DFT results

compound & symmetry & system & experiment & theory & remark & result \\
\hline
Ca2MnSbO6 & C2/m & - & - & HSE06 & not the ground state & m_h* (harmonic average over directions) 1.119 m_e; largest atomic spin magnetic moment 3.486 μB \\
Zr2TiS3Se3 & R3, No. 146 & +1% uniaxial strain along [11-20] & - & r2SCAN+D3(BJ) & - & atomic volume 23.0 Å^3/atom \\
CaLa2PbO6 & R-3 & - & - & DD-r2SCANH & - & theoretical VBM–CBM gap 4.94 eV \\
HfZr2N3 & P2_1/m, No. 11 & - & - & rev-vdW-DF2 & - & theoretical VBM–CBM gap 0.00 eV \\
AuCd2AlTe4 & I-42m, No. 121 & on the lattice of AgCd2AlTe4 & - & PBE0 & - & theoretical VBM–CBM gap 1.79 eV \\
C2As2F12N2Te4 & P21/c & at 1 GPa & - & HSE06+D3(BJ) & - & theoretical lowest direct band-gap energy E_dir 2.052 eV \\
α-SnO & P4/nmm, No. 129 & +3.6% shear strain between [001] and [110] & unstrained SnO (P4/nmm): band gap = 0.7 eV & r2SCAN+D3(BJ) & doubtful: the gap is so narrow that the bands may be crossed or inverted & theoretical VBM–CBM gap 0.08 eV \\
Au6Cu5 & Immm, No. 71 & - & - & MACE-MPA-0 (machine-learned potential) & - & polycrystalline shear modulus in the Voigt-Reuss-Hill approximation 27.08 GPa; Young's modulus (Voigt–Reuss–Hill average) 75.48 GPa; Poisson's ratio ν_H in the Hill approximation 0.394; isotropic aggregate V_P 3.292 km/s; shear sound speed (polycrystalline) 1.380 km/s; Θ_D (elastic) 184.7 K \\